Computed values

Calculations on Fe₉GaSc₂ (P4/mmm, #123) with HSE06 hybrid DFT yield a net magnetic moment μ of 1.84 μ_B/atom. As measured, unstrained Co2SnTi (Fm-3m) has a saturation moment per atom of 0.49 μB. Calculations on Co₂SnTi (P4/mmm, #123) (+1% equibiaxial strain in (001)) with DFT (PBEsol) yield a net magnetic moment μ of 0.37 μ_B/atom. With r2SCAN meta-GGA, we obtain for CoNi₂Ru₂ (I4mm, #107) (remark: doubtful) a net magnetic moment μ of 0.64 μ_B/atom. Calculations on FeNi₂Se₄ (C2/m, #12) (up-up-down spin configuration) with BLYP yield a net magnetic moment μ of 0.04 μ_B/atom.